First-principles data

With ωB97M-V//r2SCAN+rVV10, we obtain for the reaction Si* + F* + H(Me2amd)(g) → Si(Me2amd)* + HF(g) (Me2amd = N,N'-dimethylacetamidinate) at a top Si atom (originally bonded to 3 O and 1 F) on (101) surface of α-cristobalite SiO2 with 4.9 F/nm² (1.63 nm² cell) (remark: not checked against measurements) a reaction energy of the ligand's uptake of 0.65 eV.

Calculations on a single copper adatom on copper (100) with lead on a quarter of the top-layer lattice sites with r2SCAN+rVV10 (remark: this method missed its lab check on metal adatoms; the adatom is metastable, as it's lower once it enters or rearranges the surface; the added element's arrangement is assumed) yield an adsorption energy from the free atom (negative if bound) of -3.039 eV.

Calculations on the Au–In complex (Au_{Si}–In_{Si}) in silicon (net spin 1 μB at charge -1 and 0 μB at charge -2) with DD-r2SCAN (remark: such barriers missed their lab check, and real ones can be far lower) yield a classical capture barrier from the configuration-coordinate curves (electron capture at charge -1) of 0.01 eV, a Marcus capture barrier (electron capture at charge -1) of 0.01 eV and a Marcus capture barrier (hole capture at charge -2) of 1.87 eV.

Calculations on a Zn atom (bonded to 5 O; 2.90 Å from the defect) at an O vacancy holding two H (charge +2; as one H on metal and a hydroxyl; the missing O was bonded to 1 In, 1 Ga and 1 Zn; nearest metals In at 2.0 Å, Ga at 2.0 Å, Zn at 2.5 Å, Zn at 2.9 Å and Ga at 2.9 Å) in amorphous InGaZnO4 (cooled at 3 K/ps) with r2SCAN (remark: not checked against measurements; a learned potential made the glass; without the cell's charged background, about 0.2 eV higher per unit of positive charge; with the core hole its sign may differ) yield an initial-state Zn 1s binding-energy shift (relative to its element's mean in the defect-free film) of 0.26 eV and an initial-state Zn 1s binding-energy shift (relative to the same atom without the defect) of 0.09 eV.

With HSE06 (partly with r2SCAN force constants) + T-matrix and Boltzmann transport, we obtain for an In substitutional on Be in wurtzite beryllium oxide (charge +1, no free-carrier scattering, 1e20 defects/cm³) (remark: the same calculation in r2SCAN missed its lab check on dopants that give free carriers; from a small supercell, whose images affect the defect strongly) a mean phonon-defect scattering rate from the mass change alone (3 THz) of 19 ns⁻¹, a mean phonon-defect scattering rate from the mass change alone (4 THz) of 260 ns⁻¹, a mean phonon-defect scattering rate from the mass change alone (6 THz) of 160 ns⁻¹, a mean phonon-defect scattering rate from the mass change alone (8 THz) of 62 ns⁻¹, a mean phonon-defect scattering rate from the mass change alone (12 THz) of 49 ns⁻¹ and a mean phonon-defect scattering rate from the mass change alone (16 THz) of 69 ns⁻¹.

With ωB97M-V//ωB97X-D3(BJ), we obtain for the gas-phase reaction ZrCl(NH2)3⁻ → ZrCl(NH2)2 + NH2⁻ (remark: not checked against measurements; the ion is at best metastable; a dipole-bound anion wouldn't show in this basis) a dissociation energy at 0 K of 3.50 eV.

With r2SCAN, we obtain for the S–H complex (S_{O}–H_{i}) in monoclinic hafnium oxide (#14) (charge +1, on the O site with 3 Hf at 2.04 to 2.14 Å, atom: S with 5 Hf at 2.37 to 3.20 Å and 8 O at 2.67 to 3.02 Å, part of the defect) a Bader charge of S (ground state) of -1.11 e.

With ωB97M-V//r2SCAN+rVV10, we obtain for the reaction O-H* + SiMe3(NHSiMe3) → O-SiMe3* + SiMe3(NH2) (first ligand exchange) on hydroxylated α-Al2O3(0001) surface (15.3 bridging OH nm⁻²) (1.37 nm² cell) (remark: not checked against measurements) an adsorption energy before reaction (negative if bound) of -0.86 eV, a reaction energy (from the separated reactants to the separated products) of -0.31 eV, a reaction energy (from the separated reactants to the separated products, at the best site found) of -0.45 eV, a reaction energy (from the separated reactants to the adsorbed products, before desorption) of -1.02 eV and a desorption energy of the gaseous product of 0.72 eV.

Calculations on Mg-substituted wurtzite ZnO (33.3% cation-site substitution) ((0001) film at -3% biaxial strain, one quasi-random Zn32Mg16O48 cell) with LDA (remark: not checked against measurements) yield a static permittivity perpendicular to c (at fixed strain) of 7.31 and a static permittivity along c (at fixed strain) of 7.83.

Calculations on an intrinsic (111) stacking fault in compositionally disordered zinc-blende InP0.75As0.25 (without segregation) with r2SCAN (remark: this method missed its lab check) yield a fault energy of 21.3 mJ/m².

With transition-state theory on rev-vdW-DF2//r2SCAN+rVV10, we obtain for the reaction AlMe3 → C3H8Al* + H* (by C-H scission; AlMe3 = trimethylaluminium) on bare Ru(0001) surface (1.01 nm² cell, gas at 10 Pa) (remark: this method missed its lab check on sticking probabilities; a lower path may exist; with estimated vibrations) a Arrhenius activation energy of the reaction from the adsorbed state (250 °C) of 0.44 eV, a log10 of the rate constant of the reaction from the adsorbed state in s⁻¹ (250 °C) of 9.6 and a log10 of the reaction probability per collision (250 °C) of 0.0.

With r2SCAN, we obtain for Ti at an interstitial site in gallium nitride (in its lowest form at each charge) (remark: not checked against measurements) a transition level above valence band (+3/+2) of 1.40 eV, a pressure coefficient of the transition level's height above the valence band (+3/+2) of -13 meV/GPa and a pressure coefficient of the transition level's depth below the conduction band (+3/+2) of 48 meV/GPa.

Calculations on the gas-phase addition WOCl4 + SiH4 → W(SiH3)(OH)Cl4 with transition-state theory with Eckart tunneling on PW6B95-D3(BJ)//ωB97X-D3(BJ) (remark: not checked against measurements; may be far slower at low pressure) yield a log10 of the rate constant in cm³ molecule⁻¹ s⁻¹ (100 °C, high-pressure limit) of -39.9, a log10 of the rate constant in cm³ molecule⁻¹ s⁻¹ (200 °C, high-pressure limit) of -34.4, a log10 of the rate constant in cm³ molecule⁻¹ s⁻¹ (300 °C, high-pressure limit) of -30.7 and a log10 of the rate constant in cm³ molecule⁻¹ s⁻¹ (400 °C, high-pressure limit) of -28.0.

Calculations on the splitting of adsorbed CH3CHC into adsorbed CH2CHC and one hydrogen adatom on the nitrogen-terminated (10-11) plane of epsilon-phase TaN with RPBE//rev-vdW-DF2 yield an activation barrier from the adsorbed reactant of 0.90 eV.

Calculations on B at the Σ11 (332) symmetric tilt grain boundary about [1-10] in bcc Mo (most stable site, one solute atom per 0.93 nm²) with r2SCAN yield a shortest B-Mo distance from the solute of 2.14 Å, a Bader charge of the B solute of -0.91 e and a Voronoi volume of the B solute of 11.9 Å³.

With RPBE//rev-vdW-DF2, we obtain for the decomposition of chemisorbed or physisorbed AlI3 to surface-bound AlI2 and I on Al/Co-terminated CoAl(110) (remark: an adsorbate has partly split; it probably has a faster way to split) an activation barrier from the adsorbed reactant of 0.11 eV.

With r2SCAN, we obtain for a Ga atom (bonded to 4 O; 2.20 Å from the defect) at an O vacancy holding two H (charge +2; as one H on metal and a hydroxyl; the missing O was bonded to 1 In and 2 Ga; nearest metals Ga at 1.7 Å, Ga at 2.2 Å, In at 2.4 Å, In at 3.2 Å and Ga at 3.4 Å) in a-InGaO (In:Ga = 3:1) (remark: such values missed their lab check; a learned potential made the glass; includes a lasting rearrangement of the glass) a quadrupole coupling C_Q of ⁷¹Ga of 36.6 MHz and a field-gradient asymmetry η of 0.26.

Calculations on tmm adsorbed on Al-terminated θ-CuAl2(001) (tmm: trimethylenemethane) with optB88-vdW//rev-vdW-DF2 (remark: the same calculation in rev-vdW-DF2 missed its lab check) yield a formation energy (against CH4(g) and H2(g)) of 2.34 eV.

Calculations on a freestanding (011)-oriented ZrO2 thin film 8 cation layers thick, cut from the ferroelectric orthorhombic Pca2_1 phase (polar axis c, with 2 H2O taken up on each face and 1 × (H⁺ taken off on the positive face and H⁺ added on the negative face) per 38 Å² cell) with r2SCAN on r2SCAN+rVV10 geometries (remark: not checked against measurements) yield a surface energy (mean of both faces, relative to the crystal and free H2O at 0 K) of 0.26 J/m2, an energy relative to the bulk monoclinic (P21/c) phase and free H2O at 0 K of 125.9 meV per cation and an energy of the crystal that it was cut from relative to the bulk monoclinic (P21/c) phase of 50.0 meV per cation.

With HISS, we obtain for interstitial H near the monoclinic ZrO2(001)/amorphous SiO2 interface (0.9 Å into the amorphous SiO2 from interface 1, bonded to 1 O at charge +1, bonded to 1 Si at charge -1) (remark: one site in one model; a metastable level in HSE06; includes a wider rearrangement of the stack; the H stays a proton, with its electrons on the stack's own atoms; the same calculation in HSE06 missed its lab check) a transition level above valence band of monoclinic ZrO2 (0/-1) of 3.77 eV.

With r2SCAN-D4//ωB97X-D3(BJ), we obtain for the gas-phase dissociative ionization e⁻ + InMe3(thf) → InMe2(thf) + CH3⁺ + 2 e⁻ (thf: tetrahydrofuran) (remark: not checked against measurements) a thermochemical threshold energy at 0 K of 12.69 eV.

With r2SCAN, we obtain for Pd5CdAs (P4/mmm) a lattice constant a of 4.005 Å and a lattice constant c of 7.040 Å. When Pd5CdAs (P4/mmm) is measured, a = 3.976, c = 6.987 Å (powder XRD).

Calculations on the elementary step SiF4* + * → SiF3* + F* on Mo3Si(110) with Si termination with harmonic transition-state theory on r2SCAN+rVV10//rev-vdW-DF2 (remark: the same calculation in rev-vdW-DF2 missed its lab check on barriers) yield a log10 of the forward rate constant in s⁻¹ (200 °C) of 3.4, a log10 of the forward rate constant in s⁻¹ (300 °C) of 4.8, a log10 of the forward rate constant in s⁻¹ (400 °C) of 5.8, a log10 of the backward rate constant in s⁻¹ (300 °C, per site at unit coverages) of 2.7 and a log10 of the reaction probability per collision from the gas (300 °C) of -7.9.

Calculations on GaN (P63mc) with Si on 2.78% of the Ga sites (1.2×10²¹ cm⁻³) (periodic array of neutral dopants, at the undoped r2SCAN lattice, no spin-orbit coupling) with TASK on r2SCAN geometries (remark: not checked against measurements) yield a Fermi level above the conduction band edge (undoped host with as many electrons in jellium) of 1.334 eV.